[SG4] Ag₂CuSn [Amm2]: average volume per atom = 17.5 Å³/atom
[PET-MAD-S 1.6 (machine-learned potential)] HfTi₃C₂N₂ [Pmmm]: average volume per atom = 10.5 Å³/atom
[r2SCAN+D3(BJ)-ATM+SOC] Sr₂Cu₃Sn [R3̄m]: average volume per atom = 21.1 Å³/atom
[LDA] Mn₂GeS₄ [I4̄2m]: average volume per atom = 19.6 Å³/atom; vs measured: Mn2GeS4 (Pnma): volume = 20.55 Å³/atom (diffraction)
[PBEsol] TaNb2 [Fd-3m]: average volume per atom = 18.1 Å³/atom
[TM] TaNb₂Mn [Immm]: average volume per atom = 16.0 Å³/atom
[vdW-DF3-opt1] Al₂GaB₂P₅ [Cm], +3% uniaxial strain along [010]: average volume per atom = 16.9 Å³/atom
[r²SCAN] Mg₂HfGe₃O₁₀ [Cm]: average volume per atom = 11.3 Å³/atom